Simulation summary

[PBEsol] Ca2CrSbO6 [C2/m]: net magnetic moment = 0.30 μB per atom [lab value: Ca2CrSbO6 (P21/c): saturation moment per atom = 0.236 μB (powder, 5 K, magnetometry)]
[r2SCAN] Mg₂C₃ [C2/m], [001] axis strained uniaxially by +1.2% (remark: without LO-TO splitting): highest zone-center phonon frequency = 1730 cm⁻¹
[HISS] RuPtGa₂ [Fm-3m]: volume = 13.7 Å³ per atom
[r2SCAN] bcc Ta, shear strain of +2.25% between the [110] and [001] directions: resistivity at 300 K = 14.5 μΩ cm [lab value: unstrained Ta (Im-3m): resistivity = 12.4 μΩ cm (bulk)]
[r2SCAN] RhAsTe [P2₁3]: computed smallest direct gap = 1.094 eV
[PBEsol] Al2Ru [P4/mmm]: density of states within about 0.2 eV of the Fermi level = 0.190 states/eV per atom, shear modulus (Hill average) = 101.8 GPa, Young's modulus (Hill average) = 254.0 GPa, Poisson's ratio (Hill average) = 0.248, longitudinal speed of sound in a polycrystal = 6.992 km/s, transverse speed of sound in a polycrystal = 4.050 km/s
[SevenNet-l3i5 (machine-learned potential)] LaScO₂ [R-3m]: shear modulus (Hill average) = 35.05 GPa, Young's modulus (Hill average) = 95.14 GPa, elastic constant C11 = 153.9 GPa, elastic constant C12 = 86.05 GPa, elastic constant C13 = 76.57 GPa, elastic constant C33 = 222.2 GPa
[HISS] Ti3Pd [Pm-3n]: computed band gap = 0.00 eV
[PBEsol+D3] Ga2SiTe [I-42d], -2% uniaxial strain along [001]: computed smallest direct gap = 0.841 eV
[PBEsol+SOC] KSc₂FeO₆ [R-3]: net magnetic moment = 0.30 μB per atom
[PBEsol+SOC] HfNbF₆ [Fm-3m] (remark: doubtful: a missing or small moment may come from starting with too little spin, or none): density of states within about 0.2 eV of the Fermi level = 1.217 states/eV per atom
[PBEsol] Mg3STe2 [P-3m1], +2% biaxial strain in the (10-10) plane: energy relative to the unstrained cell = 6.186 meV/atom, mean in-plane stress, positive in tension = 2.104 GPa
[MACE-MPA-0 (machine-learned potential)] Lu₄CNO₂ [I4/mmm]: shear modulus (Hill average) = 107.2 GPa, Young's modulus (Hill average) = 260.7 GPa, elastic constant C11 = 287.7 GPa, elastic constant C12 = 64.58 GPa, elastic constant C13 = 80.38 GPa, elastic constant C33 = 362.6 GPa
[DD-RSH-CAM] ZnSe [P3m1]: computed smallest direct gap = 3.032 eV [lab value: ZnSe (F-43m): band gap = 2.69 eV (direct)]
[PBEsol] La₃YAl₈ [P3m1]: lowest optical phonon at the zone centre (negative if imaginary) = 90.44 cm⁻¹, resistivity from phonons at 300 K (in the basal plane) = 68.97 μΩ cm, resistivity from phonons at 300 K (along c) = 60.41 μΩ cm, electron-phonon coupling constant λ = 0.658, electrons' mean free path at 300 K = 2.993 nm
[PET-OMat-S (machine-learned potential)] Ti₂Ru₃Sn [P-3m1]: volume = 15.3 Å³ per atom
[HISS] CoZnSb [F-43m]: computed band gap = 0.00 eV
[BEEF-vdW] RbKCaH4 [I4mm], +1.8% shear strain between [001] and [100]: energy relative to the unstrained cell = 0.258 meV/atom, shear stress = 0.215 GPa
[HSE06] chalcopyrite In₀.₅Ga₀.₅P [I-42d]: lattice constant a = 5.693 Å, lattice constant c = 11.30 Å, density = 4.472 g/cm³, mean distance to the nearest neighbour = 2.419 Å, mean distance from P to its 4 nearest neighbours = 2.462 Å
[r2SCAN] CsK₂ScP₂O₈ [P-3m1], ε = +2.4% along [11-20], all other strain components zero: mean distance to the nearest neighbour = 1.873 Å, shortest distance from Sc to its first shell of neighbours = 2.090 Å, longest distance from Sc to its first shell of neighbours = 2.128 Å
[r2SCAN] PtAu [R-3m]: density of states within about 0.2 eV of the Fermi level = 0.533 states/eV per atom, mean Fermi velocity = 7.052 10⁵ m/s
[revTPSS] Ca2RuRhGe2 [P-4m2], on the lattice of Sr2RuRhGe2: computed band gap = 0.00 eV
[TPSSh] BaSb₂Al₂O₇ [R32], [11-20] axis strained uniaxially by -1.2%: computed band gap = 4.14 eV
[r2SCAN] Sr₂GaSi₃ [Pmm2]: computed band gap = 0.00 eV